| formula | space group | system | method | remark | result | observed |
|---|---|---|---|---|---|---|
| FeBr₄ | Cmmm, no. 65 | - | SCAN+rVV10 | - | largest atomic spin magnetic moment 3.462 μB | - |
| Ba₂ScRuO₆ | Fm3̄m, no. 225 | - | HSE06 hybrid DFT | not the ground state; doubtful: differences from other cells or methods may come from unequal k-meshes, smearings or other settings | largest atomic spin magnetic moment 1.629 μB | ordered moment 2.04 μB (for Ru, 3 K, neutron powder diffraction) |
| AgFeI₄ | I4̄, no. 82 | - | rev-vdW-DF2 | not the ground state | largest atomic spin magnetic moment 3.491 μB | - |
| wolframite-type nickel molybdate | - | -2.4% [100] uniaxial strain | GGA-PBEsol | not the ground state | largest atomic spin magnetic moment 1.467 μB; elastic strain energy 2.826 meV/atom; uniaxial stress σ (positive in tension) -3.660 GPa | unstrained NiMoO4 (C2/m): ordered moment 1.45 μB (for Ni, 1.5 K, neutron powder diffraction) |
| ErTlSe2 | R-3m | - | HSE06 hybrid DFT | - | largest atomic spin magnetic moment 3.002 μB | - |
| gamma-nickel orthosilicate | - | -1.6% biaxial strain parallel to (110) | TASK | - | largest atomic spin magnetic moment 1.675 μB | unstrained Ni2SiO4 (Pnma): ordered moment 2.03 μB (for Ni, 2 K, neutron powder diffraction) |
| BeMn₃S₄ | Cm, no. 8 | - | TASK | - | largest atomic spin magnetic moment 4.236 μB | - |
| BeMn3Se4 | R3m | - | r2SCAN meta-GGA | not the ground state | largest atomic spin magnetic moment 4.526 μB | - |
| MoAlO₄ | Cmmm, no. 65 | constrained to the MoInO₄ lattice | r2SCAN+rVV10 | - | largest atomic spin magnetic moment 0.949 μB | - |
| CoGa₂Se₄ | I4̄2m, no. 121 | - | r2SCAN+rVV10 | - | largest atomic spin magnetic moment 2.373 μB | - |
| Ba₂MnO₂Cl₂ | I4/mmm, no. 139 | - | r2SCAN meta-GGA | not the ground state | largest atomic spin magnetic moment 4.297 μB | - |
| Tl₂MnSnTe₄ | I4̄2m, no. 121 | - | PBEsol+U | - | largest atomic spin magnetic moment 4.532 μB | - |
| Rb₂VF₄ | I4/mmm, no. 139 | - | r2SCAN+D3(BJ) | - | largest atomic spin magnetic moment 2.404 μB | - |
| NiZrF₆ | R3̄m, no. 166 | constrained to the PdZrF₆ lattice | DFT-LDA | - | largest atomic spin magnetic moment 1.706 μB | - |
| Cd₂MnI₂Cl₄ | C2/m, no. 12 | - | HSE06 hybrid DFT | - | largest atomic spin magnetic moment 4.564 μB | - |
| CdMnCr₄Se₈ | F4̄3m, no. 216 | constrained to the MgMnCr₄Se₈ lattice | HSE06 hybrid DFT | - | largest atomic spin magnetic moment 4.511 μB | - |
| Na2RuBr6 | R-3 | - | HISS | - | largest atomic spin magnetic moment 1.819 μB | - |
| YCoF6 | R-3 | on the lattice of InCoF6 | HSE06 hybrid DFT | - | largest atomic spin magnetic moment 3.330 μB | - |
| CrO₂ (chromium dioxide) | Pa3̄, no. 205 | - | HISS | - | largest atomic spin magnetic moment 2.592 μB | - |
| CsNaMoCl₆ | P312, no. 149 | -1.2% biaxial strain parallel to (0001) | r2SCAN meta-GGA | - | largest atomic spin magnetic moment 1.519 μB; elastic strain energy 0.623 meV/atom; average in-plane stress (σ_xx + σ_yy)/2 (tensile > 0) -0.248 GPa | - |
| RbOsF₆ | R3̄m, no. 166 | constrained to the CsOsF₆ lattice | GGA-PBEsol | - | largest atomic spin magnetic moment 1.591 μB | - |
| FeB₂O₄ | C2/c, no. 15 | - | MS-B86bl | not the ground state | largest atomic spin magnetic moment 3.665 μB | - |
| LiFeF₄ | Cmmm, no. 65 | - | r2SCAN meta-GGA | - | largest atomic spin magnetic moment 4.115 μB | - |
| CaCoF₆ | R3̄m, no. 166 | - | mBEEF | - | largest atomic spin magnetic moment 3.392 μB | - |